DFT results

Within r2SCAN+SOC, α-Ti3C2Si is found to have a calculated band gap of 0.0 eV. In the lab, it shows a band gap of 0 eV (a metal, no gap).

Within DFT-PBEsol, V3Ag2 (Fmmm) is found to have a calculated band gap of 0.0 eV.

CaAl2Se4 (I422) was studied in DD-r2SCANH, where its calculated band gap equals 4.5 eV.

VPd2Ag (P4/mmm) was studied in r2SCAN+rVV10, where its calculated band gap equals 0.0 eV.

Within DFT (LDA), Cs2ZrBr5I (I4mm) (-1.6% biaxial strain in the (100) plane) is found to have a calculated band gap of 2.1 eV.

Within DFT-r2SCAN, ZrTaNb4N6 (P-6m2) is found to have a calculated band gap of 0.0 eV.

Within r2SCAN-L, Ir3Pb2Al (P4/mmm) (on the lattice of Ir3Ga2Al) is found to have a calculated band gap of 0.0 eV.

Within DFT (LDA), HfVBr6 (P-31m) is found to have a calculated band gap of 0.4 eV.

Ga4BSb5 (Imm2) was studied in DFT-r2SCAN, where its calculated band gap equals 0.3 eV.

Within B1WC, SrSn2Br5Cl (Cm) is found to have a calculated band gap of 3.4 eV.

Within DFT-HSE06, WTi2TaC4 (R3m) (on the lattice of WTi2VC4) is found to have a calculated band gap of 0.0 eV.

distrontium cuprate (Immm) (-2% biaxial strain in the (010) plane) was studied in DFT (LDA), where its calculated band gap equals 0.0 eV. In the lab, unstrained Sr2CuO3 (single-chain cuprate, Immm) shows a band gap of 1.5 eV.

SrScF5 (P-1) (on the lattice of SrAuF5) was studied in DFT-HSE06, where its calculated band gap equals 6.2 eV.

Te2As2S (R-3m) (at 2 GPa) was studied in ωB97X, where its calculated band gap equals 4.8 eV.

RbCd4P2Bi (R-3m) was studied in DFT-HSE06, where its calculated band gap equals 0.0 eV.

CdPb3S2Se2 (Pmm2) (on the lattice of MgPb3S2Se2) was studied in DFT-HSE06, where its calculated band gap equals 0.4 eV.